ordered Si0.5Ge0.25Sn0.25 (space group #160), +1.5% shear strain between [11-20] and [0001]
functional: DFT-PBE
density of states within about 0.2 eV of the Fermi level: 0.063 states/eV per atom
energy relative to the unstrained cell: 0.657 meV/atom
shear stress: 0.560 GPa

CN4Nb3Ta2 (space group #8)
functional: DFT-PBE
density of states within about 0.2 eV of the Fermi level: 0.321 states/eV per atom

CNTiW (space group #160)
functional: LDA (VWN)
density of states within about 0.2 eV of the Fermi level: 0.343 states/eV per atom
mean Fermi velocity: 6.051 10⁵ m/s

bcc barium
functional: DFT-PBEsol
density of states within about 0.2 eV of the Fermi level: 1.219 states/eV per atom
shear modulus (Hill average): 6.43 GPa
Young's modulus (Hill average): 15.70 GPa
elastic constant C11: 12.99 GPa
elastic constant C12: 7.57 GPa
elastic constant C44: 11.32 GPa
experiment: shear modulus = 4.86 GPa, Young's modulus = 12.4 GPa (bcc), C11 = 12.6 GPa (single crystal), C12 = 8 GPa (single crystal), C44 = 9.5 GPa (300 K, inelastic neutron scattering)

Zn2Mn2SeTe3 (space group P3m1), on the lattice of Cd2Mn2SeTe3
functional: WC
density of states within about 0.2 eV of the Fermi level: 0.226 states/eV per atom
spin polarisation near the Fermi level: 8.73 %
largest spin moment on one atom: 4.575 μB

hexagonal close-packed rhodium, at 3 GPa
functional: DFT-PBEsol
density of states within about 0.2 eV of the Fermi level: 1.589 states/eV per atom
mean Fermi velocity: 3.959 10⁵ m/s

Ba2O6PbSn (space group #123)
functional: DFT-PBEsol
remark: doubtful
density of states within about 0.2 eV of the Fermi level: 0.046 states/eV per atom

B2 ruthenium monosilicide
functional: WC
remark: doubtful
density of states within about 0.2 eV of the Fermi level: 0.116 states/eV per atom

tantalum arsenide (TaAs) (space group #187), +1.5% biaxial strain in the (0001) plane
functional: optB88-vdW
density of states within about 0.2 eV of the Fermi level: 0.168 states/eV per atom
mean Fermi velocity: 3.694 10⁵ m/s
energy relative to the unstrained cell: 5.768 meV/atom
mean in-plane stress, positive in tension: 3.346 GPa

cubic perovskite SRO
functional: TPSS
remark: doubtful
density of states within about 0.2 eV of the Fermi level: 0.363 states/eV per atom
largest spin moment on one atom: 1.244 μB
experiment: SrRuO3 (perovskite, Pnma): ordered moment = 1.4 μB (for Ru, neutron diffraction)

Mn3Ni3Sn2 (space group #6), +2.4% uniaxial strain along [100], other dimensions held
functional: DFT-r2SCAN
density of states within about 0.2 eV of the Fermi level: 0.507 states/eV per atom
spin polarisation near the Fermi level: -10.10 %
largest spin moment on one atom: 3.811 μB

Ba2O6RuTi (space group #123)
functional: DFT (LDA)
density of states within about 0.2 eV of the Fermi level: 0.393 states/eV per atom
shear modulus (Hill average): 118.3 GPa
Young's modulus (Hill average): 297.3 GPa
elastic constant C11: 349.2 GPa
elastic constant C12: 124.6 GPa
elastic constant C13: 126.2 GPa

AgCuGe4La2 (space group #115)
functional: DFT-PBEsol
density of states within about 0.2 eV of the Fermi level: 0.678 states/eV per atom

Sr2CuSbO6 (space group Fm-3m)
functional: SCAN
density of states within about 0.2 eV of the Fermi level: 0.175 states/eV per atom
spin polarisation near the Fermi level: -59.67 %
largest spin moment on one atom: 1.037 μB

MoReS3Se (space group #156)
functional: DFT-PBE
density of states within about 0.2 eV of the Fermi level: 0.561 states/eV per atom
spin polarisation near the Fermi level: 8.60 %
largest spin moment on one atom: 0.235 μB

FeSe (space group P63mc)
functional: rev-vdW-DF2
density of states within about 0.2 eV of the Fermi level: 0.796 states/eV per atom
mean Fermi velocity: 2.613 10⁵ m/s
spin polarisation near the Fermi level: -24.59 %
largest spin moment on one atom: 1.308 μB

NaCl-type indium monotelluride, -0.5% biaxial strain in the (001) plane
functional: DFT-PBE
density of states within about 0.2 eV of the Fermi level: 0.497 states/eV per atom
energy relative to the unstrained cell: 0.356 meV/atom
mean in-plane stress, positive in tension: -0.358 GPa

As2NaSn2 (space group #166)
functional: DFT-PBEsol
density of states within about 0.2 eV of the Fermi level: 0.319 states/eV per atom

AlAs2FeS6 (space group #160)
functional: DFT (LDA)
density of states within about 0.2 eV of the Fermi level: 0.492 states/eV per atom
spin polarisation near the Fermi level: -48.80 %
largest spin moment on one atom: 1.837 μB

ordered In0.5Ga0.5Se (space group #123), +4.5% biaxial strain in the (001) plane, other dimensions held
functional: DFT-PBE
density of states within about 0.2 eV of the Fermi level: 0.443 states/eV per atom

AgCuSn (space group #156)
functional: DFT-PBE
density of states within about 0.2 eV of the Fermi level: 0.340 states/eV per atom

O4VW (space group #65)
functional: revTPSS
density of states within about 0.2 eV of the Fermi level: 0.337 states/eV per atom
spin polarisation near the Fermi level: 60.20 %
largest spin moment on one atom: 1.701 μB

Ag2NiPd (space group #47), +1.6% biaxial strain in the (010) plane, other dimensions held
functional: DFT-r2SCAN
density of states within about 0.2 eV of the Fermi level: 0.687 states/eV per atom
spin polarisation near the Fermi level: -55.83 %
largest spin moment on one atom: 0.876 μB

Ge4Pb (space group #119)
functional: DFT-r2SCAN
remark: doubtful
density of states within about 0.2 eV of the Fermi level: 0.075 states/eV per atom